When Zn2Sc3InO8 [R-3m] (at the lattice parameters of Zn2Al3InO8) is calculated with DFT (LDA), the calculated smallest direct gap is 3.193 eV.
When Li2RaSiS4 [I-42m] is calculated with DFT-HSE06, the calculated smallest direct gap is 3.850 eV.
When rock-salt ZrN (under biaxial strain of -2.4% in the (111) plane) is calculated with r²SCAN-L (remark: doubtful), the energy relative to the unstrained cell is 19.17 meV/atom.
When Mg3Rh2Ni [Cmmm] is calculated with PET-OMat-S (machine-learned potential), the lowest optical phonon at the zone centre (negative if imaginary) is 72.58 cm⁻¹.
When FrRuF6 [R-3] is calculated with DFT-r2SCAN (remark: doubtful: two programs disagree under PBEsol), the lowest optical phonon at the zone centre (negative if imaginary) is 58.67 cm⁻¹.
When Ti4NbMo3C4 [R3m] is calculated with r²SCAN+SOC, the formation energy is -0.50 eV per atom.
We ran DFT-PBEsol on LiSn2Cl5 [P1] and found that its calculated band gap is 2.43 eV.
When hexagonal WSi2 (under biaxial strain of -1% in the (10-10) plane) is calculated with PET-MAD-S 1.6+D3(BJ) (machine-learned potential) (remark: without LO-TO splitting), the highest zone-center phonon is 459 cm⁻¹. Measurements on WSi2 (I4/mmm) find a highest zone-centre phonon of 450 cm⁻¹ (film, Raman scattering).
When Rb3AgBr2 [I4/mmm] is calculated with DFT-PBEsol, the formation energy is -1.12 eV per atom.
When chalcopyrite AgInS2 [I-42d] (+3% shear strain between [100] and [001]) is calculated with DFT-r2SCAN, the calculated smallest direct gap is 0.818 eV. Experimentally, unstrained AgInS2 (chalcopyrite, I-42d) has a band gap of 1.87 eV (300 K).
When PtNi5 [P-6m2] ((0001) plane strained biaxially by +1.5%, remaining dimensions unchanged) is calculated with DFT (LDA), the magnetic moment is 0.57 μB per atom.
When FeCuP [P4/nmm] is calculated with SevenNet-l3i5 (machine-learned potential), the lowest optical phonon at the zone centre (negative if imaginary) is 53.54 cm⁻¹.
We ran DFT-PBEsol on Ti5WZn2 [I4/mmm] and found that its lowest optical phonon at the zone centre (negative if imaginary) is 79.19 cm⁻¹.
We ran GFN1-xTB (tight binding) on Zr3S2Se4 [R3] (remark: doubtful: it relaxed to a cell whose proportions differ from the given one's by over 8%) and found that its elastic constant C33 is 54.56 GPa, its elastic constant C44 is 7.80 GPa and its Poisson's ratio (Hill average) is 0.328.
We ran rVV10 on Y2SeO5 [Aem2] (at the lattice parameters of Bi2SeO5) (remark: without LO-TO splitting) and found that its highest zone-center phonon is 754 cm⁻¹.
When PbSnSSe [R3m] (+1.6% axial strain along [1-100] at fixed cross-section) is calculated with DFT-PBEsol, the energy relative to the unstrained cell is 1.934 meV/atom and the uniaxial stress, positive in tension is 1.453 GPa.